{"compound": "CsGaH3", "space_group": "P-1", "method": "r2SCAN meta-GGA", "volume per atom [Å3/atom]": 20}
{"compound": "tetragonal Pt9HfY2", "space_group": "P4/mmm", "method": "r2SCAN meta-GGA", "volume per atom [Å3/atom]": 17}
{"compound": "orthorhombic NbNaKOF5", "space_group": "Pna2_1", "method": "r2SCAN meta-GGA", "volume per atom [Å3/atom]": 16, "experimental value": "volume = 15.75 Å³/atom (153 K, diffraction)"}
{"compound": "monoclinic IrTi2Se6", "space_group": "C2/m", "method": "r2SCAN+rVV10", "volume per atom [Å3/atom]": 22}
{"compound": "orthorhombic AuCdCsSe2", "space_group": "Cmme", "method": "r2SCAN+rVV10", "volume per atom [Å3/atom]": 30}
{"compound": "tetragonal AgTeSe", "space_group": "I4mm", "method": "r2SCAN+rVV10", "volume per atom [Å3/atom]": 24}
{"compound": "tetragonal Ir3CoZr2Si4", "space_group": "P-4m2", "method": "r2SCAN meta-GGA", "volume per atom [Å3/atom]": 15}
{"compound": "FeRh18Zn10B8", "space_group": "P4/mbm", "method": "r2SCAN meta-GGA", "volume per atom [Å3/atom]": 12, "experimental value": "volume = 12.13 Å³/atom (diffraction)"}
{"compound": "orthorhombic NiLi5F8", "space_group": "Cmmm", "method": "r2SCAN+U", "volume per atom [Å3/atom]": 10}
{"compound": "ludlockite Fe4PbAs10O22", "method": "r2SCAN+U+rVV10", "volume per atom [Å3/atom]": 15, "experimental value": "volume = 15.02 Å³/atom (diffraction)"}
{"compound": "double perovskite HoNaCs2Cl6", "method": "r2SCAN+rVV10", "volume per atom [Å3/atom]": 30}
{"compound": "trigonal Pd6S", "space_group": "P-31c", "method": "r2SCAN meta-GGA", "volume per atom [Å3/atom]": 15}